DFT results

At the r2SCAN level, VMnCo4Ga2 (R-3m, no. 166) (R-3m ordering, 100% unlike pairs) shows a density of states within about 0.4 eV of the Fermi level of 0.462 states/eV per atom, a spin polarisation near the Fermi level of 42.67 % and a largest spin moment on one atom of 3.300 μB. At the HSEsol level, UAuSb2 (P4/nmm, no. 129) (under biaxial strain of +1% in the (001) plane) shows a density of states within about 0.4 eV of the Fermi level of 0.460 states/eV per atom. At the GFN1-xTB (tight binding) level, Ge5Si5C4 (R3m) (at 4 GPa) shows a density of states within about 0.4 eV of the Fermi level of 0.169 states/eV per atom. According to HSE06, Nb3SnS6 (P6_322, no. 182) has a density of states within about 0.4 eV of the Fermi level of 0.248 states/eV per atom. According to r2SCAN+D3(BJ), W3ZrS7Te (P3m1, no. 156) (P = 2 GPa) (remark: doubtful: the average over energy may be far from the value at the Fermi level itself, and can even change the other way) has a density of states within about 0.4 eV of the Fermi level of 0.151 states/eV per atom. According to HSE06, Ti12CO3N2 (Cmm2) (at 5 GPa) has a density of states within about 0.4 eV of the Fermi level of 0.360 states/eV per atom. At the LDA (VWN) level, Mo3AlC2 (P6_3/mmc, no. 194) shows a density of states within about 0.4 eV of the Fermi level of 0.720 states/eV per atom. According to r2SCAN, TiTa2NiAl8 (Fmmm, no. 69) (Fmmm ordering, 100% unlike pairs) has a density of states within about 0.4 eV of the Fermi level of 0.393 states/eV per atom and an energy relative to the Pmm2 order of 17.01 meV/atom. According to r2SCAN, D8m W5Si3 ((110) plane strained biaxially by +1.6%, remaining dimensions unchanged) has a density of states within about 0.4 eV of the Fermi level of 0.565 states/eV per atom and a mean in-plane stress, positive in tension of 9.717 GPa. At the LDA level, ordered Mn8Sn0.5Ge0.5 (C2/m, no. 12) (ε_[010] = +3.6%, uniaxial) (remark: doubtful: the average over energy may be far from the value at the Fermi level itself, and can even change the other way) shows a density of states within about 0.4 eV of the Fermi level of 1.256 states/eV per atom. According to r2SCAN, Co10NiPtAl4 (Imm2) (-4.5% uniaxial strain along [100]) (remark: doubtful: the cells may be in different spin or electronic states, so their differences needn't come from the stated change) has a density of states within about 0.4 eV of the Fermi level of 0.877 states/eV per atom, a spin polarisation near the Fermi level of -66.45 % and a largest spin moment on one atom of 1.661 μB. According to BEEF-vdW, CoPd2Ni9 (I4/mmm, no. 139) (I4/mmm ordering, 67% unlike pairs) has a density of states within about 0.4 eV of the Fermi level of 1.417 states/eV per atom, a spin polarisation near the Fermi level of -70.40 % and a largest spin moment on one atom of 1.843 μB. According to r2SCAN, VMo3B4 (Cmc2_1, no. 36) (Cmc21 ordering, 40% unlike pairs) has a density of states within about 0.4 eV of the Fermi level of 0.490 states/eV per atom and an energy relative to the Pm order of 3.506 meV/atom. According to r2SCAN, SrNi3O4 (Pm-3n) (on the lattice of CaNi3O4) has a density of states within about 0.4 eV of the Fermi level of 0.297 states/eV per atom, a spin polarisation near the Fermi level of 13.95 % and a largest spin moment on one atom of 0.514 μB. According to rVV10, Ta4ReTe10 (Cm, no. 8) (under biaxial strain of +2% in the (001) plane) has a density of states within about 0.4 eV of the Fermi level of 0.561 states/eV per atom, an energy relative to the unstrained cell of 5.246 meV/atom and a mean in-plane stress, positive in tension of 1.498 GPa. At the OFR2 level, Fe3B (I-42m) shows a density of states within about 0.4 eV of the Fermi level of 0.744 states/eV per atom, a spin polarisation near the Fermi level of -5.74 % and a largest spin moment on one atom of 2.032 μB. At the HSE06 level, BaLa5Te8 (I-4, no. 82) shows a density of states within about 0.4 eV of the Fermi level of 0.495 states/eV per atom. At the r2SCAN level, Ni6PtGe4 (P3m1, no. 156) ([11-20], [0001] shear strain component = +4.5%) shows a density of states within about 0.4 eV of the Fermi level of 0.557 states/eV per atom, an energy relative to the unstrained cell of 2.707 meV/atom and a shear stress of 1.532 GPa. At the rev-vdW-DF2 level, ordered SnSe1.25Te0.75 (P3m1, no. 156) shows a density of states within about 0.4 eV of the Fermi level of 0.532 states/eV per atom. According to LDA, LuFeNO (P4/mmm, no. 123) (FM configuration) has a density of states within about 0.4 eV of the Fermi level of 0.665 states/eV per atom, a spin polarisation near the Fermi level of -72.28 % and a largest spin moment on one atom of 3.257 μB. At the PBEsol level, L10 FePd (P4/mmm, no. 123) (magnetic ordering: UUD) shows a density of states within about 0.4 eV of the Fermi level of 1.347 states/eV per atom, a spin polarisation near the Fermi level of -9.04 %, a largest spin moment on one atom of 2.815 μB and an energy relative to the parallel start of 188.4 meV per Fe atom. Experiment gives FePd (P4/mmm) an ordered moment of 3.01 μB (for Fe, extrapolated from room temperature to 0 K, by neutron diffraction). According to r2SCAN, Nb2WVO8 (Cmmm, no. 65) (remark: not the ground state) has a density of states within about 0.4 eV of the Fermi level of 0.438 states/eV per atom and a spin polarisation near the Fermi level of 2.73 %. At the HSE06 level, V8CrMo3 (C2/m, no. 12) shows a density of states within about 0.4 eV of the Fermi level of 0.842 states/eV per atom. At the r2SCAN level, ordered Y2HfAs2.5P0.5 (Cm, no. 8) (ε_[010] = -2.4%, uniaxial) shows a density of states within about 0.4 eV of the Fermi level of 0.263 states/eV per atom, an energy relative to the unstrained cell of 6.133 meV/atom and a uniaxial stress, positive in tension of -3.638 GPa. At the BEEF-vdW level, FeCoPd4Ni5 (Cm) (+1.5% biaxial strain in the (001) plane) shows a density of states within about 0.4 eV of the Fermi level of 1.097 states/eV per atom, a spin polarisation near the Fermi level of -63.87 % and a largest spin moment on one atom of 2.938 μB. According to PBEsol, Pd2Cu13 (P-1, no. 2) (under biaxial strain of -1.5% in the (001) plane) has a density of states within about 0.4 eV of the Fermi level of 0.325 states/eV per atom, an energy relative to the unstrained cell of 3.454 meV/atom and a mean in-plane stress, positive in tension of -3.061 GPa. At the r2SCAN level, Pd4In3Sn3 (P2/c, no. 13) shows a density of states within about 0.4 eV of the Fermi level of 0.350 states/eV per atom. According to SOGGA, Cu12Sn3Sb (Fmm2, no. 42) has a density of states within about 0.4 eV of the Fermi level of 0.253 states/eV per atom. According to r2SCAN, Y3Sc2SiTe5 (C2/m, no. 12) ((010) plane strained biaxially by +1.6%, remaining dimensions unchanged) has a density of states within about 0.4 eV of the Fermi level of 0.323 states/eV per atom, an energy relative to the unstrained cell of 6.489 meV/atom and a mean in-plane stress, positive in tension of 2.075 GPa. According to vdW-DF-cx, BaPbHfNbO6 (I-4m2, no. 119) (remark: doubtful: the average over energy may be far from the value at the Fermi level itself, and can even change the other way) has a density of states within about 0.4 eV of the Fermi level of 0.313 states/eV per atom. At the r2SCAN level, Ta3Co4Ge4 (Immm, no. 71) (same cell size and shape as Zr3Co4Ge4) shows a density of states within about 0.4 eV of the Fermi level of 0.605 states/eV per atom. At the r2SCAN level, V5Ni (P6_3/mmc, no. 194) shows a density of states within about 0.4 eV of the Fermi level of 1.130 states/eV per atom.